Computed values

Within LDA, LaO2 in I4/mmm is found to have an atomic volume of 12.9 A^3/atom.
CuZn2Mg3Sr6 in Cmmm was studied in PET-MAD-S 1.6 (machine-learned potential), where its atomic volume equals 32.4 A^3/atom.
Within GGA-PBEsol, ordered Cd0.25Hg0.25Zn0.5S in Cm (at 6 GPa) is found to have an atomic volume of 20.4 A^3/atom.
AgZnPO4 in I-4 (+1.6% biaxial strain in the (001) plane) was studied in SevenNet-0 (machine-learned potential), where its atomic volume equals 14.9 A^3/atom. Measurements on unstrained AgZnPO4 (P21/c) find a volume of 14.08 Å³/atom (296 K, diffraction).
Al2ZnTi3 in P4/mmm was studied in HSE12, where its atomic volume equals 15.8 A^3/atom.
GaGe2P in I-42d was studied in PET-OMat-S (machine-learned potential), where its atomic volume equals 22.6 A^3/atom.
Within PET-MAD-S 1.6 (machine-learned potential), WMgF6 in Fm-3m is found to have an atomic volume of 15.3 A^3/atom.
In4N3As in P3m1 was studied in GGA-PBEsol, where its atomic volume equals 18.1 A^3/atom.
Within r²SCAN, CdAg4 in Immm is found to have an atomic volume of 17.8 A^3/atom.
Within SG4, TiTaAl2 in P2/m is found to have an atomic volume of 16.6 A^3/atom.
Within optB88-vdW, Sn3Ca2O8 in C2/m (uniaxial strain ε = +1% along [010]) is found to have an atomic volume of 14.4 A^3/atom.
Within GGA-PBEsol, Co2LaB2 in Fddd is found to have an atomic volume of 12.5 A^3/atom.
Within r²SCAN, BiIn2LaTe4 in P2/m is found to have an atomic volume of 35.9 A^3/atom.
Within r²SCAN, RuAsSe in P2_1/c is found to have an atomic volume of 17.7 A^3/atom.
monoclinic ZrO2 in P2_1/c was studied in PET-OMAD-S (machine-learned potential), where its atomic volume equals 11.6 A^3/atom. In the lab, it shows a volume of 11.88 Å³/atom (diffraction).
Within HSE06+D3(BJ), ordered Nb0.5Ta0.5S1.5Te0.5 in P3m1 is found to have an atomic volume of 19.6 A^3/atom.